NbIrSi (F-43m) was studied in WC, where its effective mass of electrons equals 0.20 m_e. Within DFT-r2SCAN, CdAl4SbAs3Se (No. 6) is found to have a direction-averaged hole mass m_h (harmonic mean) of 0.308 m_e. Within DFT-r2SCAN, Ba3Tl2O6 (No. 139) is found to have a mean atomic volume of 18 Å3/atom. C5RuSe5 (C2/c) was studied in SCAN+rVV10, where its effective mass of electrons equals 3.06 m_e. Within DFT-r2SCAN, Au5Al (No. 123) is found to have a formation energy of -0.1 eV per atom. Within PBEsol+SOC, CoPt6Sn (No. 123) is found to have a D(E) averaged from about 0.2 eV below to about 0.2 eV above E_F of 1.062 states/eV per atom, a max. atomic spin moment m_s of 2.118 μ_B and a largest single-atom μ_orb (magnitude) of 0.059 μ_B. M'-type LuTaO4 ((100) biaxial strain, ε = -1%) was studied in DFT-PBEsol, where its direction-averaged hole mass m_h (harmonic mean) equals 1.826 m_e, its E_strain equals 2.327 meV atom⁻¹ and its ⟨σ_∥⟩ (tension positive) equals -2.851 GPa. B2 RhAl (Pm-3m) (+1.5% biaxial strain in the (001) plane, other dimensions held) was studied in DFT-r2SCAN, where its D(E) averaged from about 0.2 eV below to about 0.2 eV above E_F equals 0.304 states/eV per atom, its mean Fermi speed equals 5.325 10⁵ m/s, its E_strain equals 8.608 meV atom⁻¹ and its ⟨σ_∥⟩ (tension positive) equals 6.952 GPa. Within DFT-HSE06, SiO2 (P21/c) (-1.5% biaxial strain in the (100) plane) is found to have an effective mass of electrons of 0.56 m_e. Experiment gives SiO2 (amorphous) an electron mass of 0.5 m_e (film, tunnelling effective mass, thermally grown thin oxide, Fowler-Nordheim tunnelling). Be2Mg3Se2Te3 (No. 160) ((0001) biaxial strain, ε = -1%) was studied in DFT-r2SCAN, where its effective mass of electrons equals 0.25 m_e. Within rMS-RPBEl, Y6N5F (C2/m) is found to have a D(E) averaged from about 0.4 eV below to about 0.4 eV above E_F of 0.204 states/eV per atom. Within DFT-HSE06, V5Te4 (No. 87) (under an applied pressure of 1.5 GPa) (remark: doubtful) is found to have a max. atomic spin moment m_s of 2.532 μ_B. Within DFT-PBEsol, ordered Hf0.5Ti2.5C2 (No. 156) (remark: without LO-TO splitting) is found to have a highest Γ-point phonon frequency of 666 1/cm. Nb3WFe2 (No. 123) (alternating spin-up and spin-down (110) planes) was studied in vdW-DF-cx, where its net magnetic moment μ equals 0.0 Bohr magnetons per atom. Within SCAN, WTiS2Se2 (No. 156) (remark: doubtful: it includes the strain energy of another functional's geometry) is found to have a formation energy of -0.9 eV per atom. Pt5PdZn4 (P4/mmm) was studied in DFT-r2SCAN, where its lattice parameter along the a axis equals 2.829 Å, its c-axis length equals 18.01 Å, its mass density equals 15.47 g/cm³ and its average nearest-neighbor distance ⟨d_NN⟩ equals 2.667 Å. La2PdZnSb2O2 (No. 115) was studied in MACE-MPA-0 (machine-learned potential), where its lowest optical-branch frequency at the BZ center (negative for an imaginary mode) equals 53.98 1/cm. Mg2InN (No. 166) was studied in DFT (LDA), where its bulk elastic modulus equals 71 GPa. TaMnIr2 (No. 123) (FM configuration) was studied in BLYP, where its max. atomic spin moment m_s equals 2.657 μ_B. Ba2SrRuS6 (No. 148) was studied in MACE-MPA-0 (machine-learned potential), where its lowest optical-branch frequency at the BZ center (negative for an imaginary mode) equals -46.42 1/cm. Rb5CuBiAs (R3m) was studied in ωB97X, where its calculated E_g^dir equals 4.620 eV. Within DFT-PBEsol, β-Sn (No. 141) is found to have a mean atomic volume of 27 Å3/atom. Experiment gives it a volume of 27.06 Å³/atom (298 K, diffraction). AlSbSSe3 (No. 1) was studied in PBEsol+D3(BJ), where its direction-averaged hole mass m_h (harmonic mean) equals 1.265 m_e. CaAl2S4 (No. 87) was studied in DFT-PBEsol (remark: without LO-TO splitting), where its highest Γ-point phonon frequency equals 504 1/cm.